Computed values

compound, symmetry, case, theory, remark, result, experimental value
AlGeO3, P-31m, "(10-10) surface, 12.6 Å film", HSE06 hybrid DFT, -, IP 7.5 eV, -
TiAu2Zn2, #63, "(001) slab, 8.6 Å film", r2SCAN meta-GGA, -, electronic DOS in a window of about ±0.2 eV centered on the Fermi energy 0.600 states/eV per atom, -
CaLaN4, C2, "neutral N vacancy (site 1 of 2), 24-atom cell, from the pure elements", r2SCAN+SOC, doubtful: it includes the strain energy of another functional's geometry, energy of formation 0.1 eV, -
CaCo2SiP, I4mm, -, PBEsol+DMFT, -, maximum dynamically screened moment of a d shell in the paramagnetic state 0.164 μB; largest instantaneous d-electron local moment 1.362 μB; quasiparticle mass enhancement 1.315, -
YAuAgAl, #216, "neutral antisite Ag on the Al sublattice (Ag_Al), 32-atom cell", DFT-LDA, -, electronic DOS in a window of about ±0.4 eV centered on the Fermi energy 0.423 states/eV per atom, -
KTaO3, C2/m, "Hf substituting for Ta, 1 in 6", HSE06 hybrid DFT, -, calculated maximum gap around the Fermi energy 2.893 eV; calculated energy gap between occupied and unoccupied states 2.703 eV; net spin magnetic moment per cell 1 μB; largest single-site spin moment (m_max) 0.535 μB, "undoped KTaO3 (Pm-3m): band gap 3.5 eV (powder, diffuse reflectance)"
Mg2PtSn, #194, "(0001) slab, 16.9 Å film", HSE06 hybrid DFT, -, work function Φ 2.6 eV, -
Au2GeSb, #166, "neutral vacancy on the Au sublattice (V_Au), 28-atom cell, from the pure elements", PET-MAD-S 1.6 (machine-learned potential), -, energy of formation 0.0 eV, -